At the rev-vdW-DF2 level, rhombohedral copper(I) telluride (space group R-3m) shows a volume of 19 Å³/atom.

According to r²SCAN+U, Co3O4 (space group Cmmm) has a volume of 10 Å³/atom. When Co3O4 (Fd-3m) is measured, the volume is 9.37 Å³/atom (diffraction).

At the DFT-r2SCAN level, tetragonal lithium metatitanate (space group P4/nmm) shows a volume of 11 Å³/atom. In the lab, Li2TiO3 (C2/c) shows a volume of 8.86 Å³/atom (diffraction).

According to DFT-PBE, hexagonal SnCdSr (space group P63mc) has a volume of 30 Å³/atom.

At the DFT-PBE level, Li3Zn (space group Fm-3m) shows a volume of 16 Å³/atom.

At the r²SCAN+rVV10 level, orthorhombic NaK2S3 (space group Amm2) shows a volume of 27 Å³/atom.

At the PBE+U level, tetragonal Cr3FeLi4O8 (space group P-4m2) shows a volume of 9 Å³/atom.

According to DFT-r2SCAN, Lu6FeBi2 (space group P-62m) has a volume of 26 Å³/atom.

According to DFT-PBE, LaRe4B4 (space group P42/n) has a volume of 13 Å³/atom.

According to HSEsol, trigonal CaSrBa2O4 (space group P-3m1) has a volume of 17 Å³/atom.

At the DFT-r2SCAN level, cubic niobium nitride (space group F-43m) shows a volume of 12 Å³/atom. Experimentally, NbN (Fm-3m) has a volume of 10.57 Å³/atom (diffraction).

At the DFT-PBE level, PN2 (space group Pa-3) shows a volume of 9 Å³/atom.

According to DFT-r2SCAN, cubic BiTl2LiF6 (space group Fm-3m) has a volume of 16 Å³/atom.

According to DFT-r2SCAN, NaCl-type holmium nitride has a volume of 14 Å³/atom. In experiments on it, the volume is 14.44 Å³/atom (diffraction).

According to r²SCAN+U, cubic CoHgRb2F6 (space group Fm-3m) has a volume of 16 Å³/atom.

At the r²SCAN+rVV10 level, monoclinic Ba2CaB2O6 (space group C2/m) shows a volume of 14 Å³/atom. Measurements on it find a volume of 13.76 Å³/atom (diffraction).